With HSE06 hybrid DFT, we obtain for a (110) slab of Ti$_{2}$MnIn (P4/mmm, #123) (8.5 Å thick film) a calculated band gap of 0.00 eV.
Calculations on a (100) slab of theta-aluminium oxide (5.7 Å thick film) with GGA-PBEsol yield a calculated band gap of 4.28 eV. As measured, bulk Al2O3 (θ, C2/m) has a band gap of 7.4 eV.
With PBEsol+DMFT, we obtain for a (100) slab of LaCoSb$_{2}$ (P4/nmm, #129) (10.9 Å thick film) a calculated band gap of 0.00 eV.
With HSE06 hybrid DFT, we obtain for LaRhCuZn (R3m, #160) a calculated band gap of 0.00 eV.
Calculations on Ag$_{2}$Al (P4/nmm, #129) with MS-PBEl yield a calculated band gap of 0.00 eV.
Calculations on a (11$\bar{2}$0)-oriented slab of Co$_{3}$Cu (approximately 7 Å thick, {110} in cubic notation, with palladium replacing the outermost copper) with AM05 yield a calculated band gap of 0.00 eV.
Calculations on a (11$\bar{2}$0) slab of SrPtPoO$_{6}$ (P312, #149) (8.1 Å thick film) with HSE06 hybrid DFT yield a calculated band gap of 1.33 eV.
Calculations on a (001) slab of IrCo (I4$_{1}$/amd, #141) (3.7 Å thick film) with HSE06 hybrid DFT yield a calculated band gap of 0.00 eV.
With HSE06 hybrid DFT, we obtain for the (10-11) surface of Ta6Ni7 (R-3m) (8.2 Å film) a calculated band gap of 0.00 eV.
Calculations on the (11-20) surface of HfTi2C2N (P3m1) (9.3 Å film) with HSE06 hybrid DFT yield a calculated band gap of 0.00 eV.
With HSEsol, we obtain for a (100) slab of Li$_{2}$ZrO$_{3}$ (lithium metazirconate) (Cmmm, #65) (6.3 Å thick film) a calculated band gap of 3.29 eV. Experiment gives bulk Li2ZrO3 (C2/c) a smallest direct gap of 5.5 eV (powder, UV-vis diffuse reflectance).
With r2SCAN meta-GGA, we obtain for the (100) surface of LaNi2BiAs (P4/nmm) (8.8 Å film) a calculated band gap of 0.00 eV.
With HISS+SOC, we obtain for the (001) surface of CsAu2F7 (C2/c) (12.6 Å film) a calculated band gap of 5.05 eV.
Calculations on a (010) slab of Ti$_{5}$WGe$_{2}$Si$_{2}$ (Cmmm, #65) (8.7 Å thick film) with HSE06 hybrid DFT yield a calculated band gap of 0.00 eV.
With r²SCAN+SOC, we obtain for a (010) slab of VAu (P2$_{1}$/m, #11) (4.1 Å thick film) a calculated band gap of 0.00 eV.
With GGA-PBEsol, we obtain for a (100) slab of Ta$_{4}$Ru (I4/m, #87) (10.8 Å thick film) a calculated band gap of 0.00 eV.
Calculations on an atomically thin sheet of NiSeS (R$\bar{3}$m, #166) (2L) with HSE06+D3(BJ) yield a calculated band gap of 0.00 eV.
Calculations on an atomically thin sheet of InBi$_{2}$Te$_{4}$ (R$\bar{3}$m, #166) (2L) with r²SCAN+D3(BJ) yield a calculated band gap of 0.00 eV.
With HISS+SOC, we obtain for a (110) slab of Ta$_{2}$NbRu (Fm$\bar{3}$m, #225) (13.5 Å thick film) a calculated band gap of 0.00 eV.
With HSE06 hybrid DFT, we obtain for CaLa3Pt2 (Pmc21) a calculated band gap of 0.00 eV.
With r2SCAN meta-GGA, we obtain for a (11$\bar{2}$0) slab of BaPt$_{2}$In (R$\bar{3}$m, #166) (4.6 Å thick film) a calculated band gap of 0.00 eV.
With GGA-PBEsol, we obtain for Sc$_{2}$MnCo$_{3}$ (P$\bar{3}$m1, #164) a calculated band gap of 0.00 eV.
Calculations on a (010) slab of Mg$_{2}$NiGa$_{3}$ (Cmcm, #63) (12.7 Å thick film) with HSE06 hybrid DFT yield a calculated band gap of 0.00 eV.
With HSE06 hybrid DFT, we obtain for a (10$\bar{1}$0) slab of ordered Sn$_{0.5}$Ge$_{0.25}$Si$_{0.25}$ (P$\bar{3}$m1, #164) (3.7 Å slab, dangling bonds saturated with H) a calculated band gap of 1.01 eV.